| Formula | Space group | Method | Remark | Volume per atom [Å3/atom] | lab value |
|---|---|---|---|---|---|
| SbS$_{2}$ | C2/m, No. 12 | rVV10 | - | 24.6 | - |
| Ti$_{4}$Zn$_{2}$AlGa$_{5}$ | Cm, No. 8 | r2SCAN meta-GGA | - | 15.2 | - |
| HfTiAg$_{10}$ | I4/mmm, No. 139 | r2SCAN meta-GGA | - | 17.6 | - |
| Cd$_{4}$ZnHgS$_{3}$Te$_{3}$ | Cm, No. 8 | PET-OMAD-S (machine-learned potential) | - | 28.1 | - |
| Nb$_{3}$MoAl$_{4}$ | I4mm, No. 107 | HSE06 hybrid DFT | - | 16.7 | - |
| tetragonal scheelite BiVO4 | I41/a | HSE06 hybrid DFT | - | 12.7 | BiVO4 (Pbcn): volume 13.51 Å³/atom (diffraction) |
| Sc$_{3}$Ru$_{2}$IrAl$_{3}$ | P-62m, No. 189 | DFT (PBEsol) | - | 16.7 | - |
| Sn$_{2}$Ge$_{5}$C | P1, No. 1 | MACE-MPA-0 (machine-learned potential) | - | 22.6 | - |
| La$_{2}$YLuO$_{4}$Te$_{2}$ | Amm2, No. 38 | SevenNet-l3i5 (machine-learned potential) | - | 20.8 | - |
| La6AlCrO2 | Fm-3m | MS0 | - | 25.5 | - |
| YZrSe$_{3}$ | P2$_{1}$/m, No. 11 | r2SCAN meta-GGA | - | 24.3 | - |
| Zr$_{2}$Ru$_{3}$NiGe$_{3}$ | Amm2, No. 38 | DFT (PBEsol) | - | 15.3 | - |
| In$_{2}$Al$_{5}$GaB$_{2}$P$_{10}$ | Cm, No. 8 | PET-OMat-S (machine-learned potential) | - | 20.0 | - |
| CsNa$_{5}$As$_{2}$ | Immm, No. 71 | MACE-MPA-0 (machine-learned potential) | - | 33.7 | - |
| Sc6AsS5 | C2/m | HISS | - | 17.9 | - |
| BaMgAu | P-62m, No. 189 | PET-OMAD-S (machine-learned potential) | - | 28.3 | - |
| V$_{5}$Se$_{2}$S$_{2}$ | C2/m, No. 12 | PET-OMat-S (machine-learned potential) | - | 15.1 | - |
| Ag$_{3}$Zn$_{3}$In | P6$_{3}$/m, No. 176 | DFT (PBEsol) | - | 16.2 | - |
| PdPt$_{3}$Te$_{8}$ | R-3, No. 148 | DFT (PBEsol) | - | 23.8 | - |
| TaNb$_{5}$W$_{4}$Mo$_{4}$ | Amm2, No. 38 | HSE06 hybrid DFT | - | 16.4 | - |
| Nb$_{2}$S$_{5}$ | C2/c, No. 15 | DFT (PBEsol) | - | 20.2 | - |
| KInAs | P-1, No. 2 | DFT (PBEsol) | doubtful: it relaxed to a cell whose proportions differ from the given one's by over 8% | 30.4 | - |
| Ni$_{5}$In$_{3}$ | Cmmm, No. 65 | r2SCAN meta-GGA | - | 14.0 | - |
| RbKLu$_{2}$P$_{2}$O | I4mm, No. 107 | r2SCAN meta-GGA | - | 24.8 | - |
| Ti$_{2}$Pt | I4/mmm, No. 139 | r2SCAN meta-GGA | - | 15.9 | - |
| Pb$_{6}$S$_{5}$ | C2/m, No. 12 | r2SCAN meta-GGA | - | 27.8 | - |
| BaAlAs2O8 | P-3m1 | MACE-MPA-0 (machine-learned potential) | - | 15.7 | - |
| CoGaGe | P4/nmm | SevenNet-0 (machine-learned potential) | - | 14.6 | - |
| PtTeSeS$_{3}$ | P-1, No. 2 | rVV10 | - | 23.4 | - |
| Cu$_{3}$ScIn$_{2}$O$_{6}$ | C2/m, No. 12 | r2SCAN meta-GGA | - | 13.4 | - |
| LuPtSi | Fdd2, No. 43 | r2SCAN meta-GGA | - | 19.2 | - |
| Rh$_{3}$In$_{2}$S$_{2}$ | R-3m, No. 166 | rev-vdW-DF2 | - | 18.2 | - |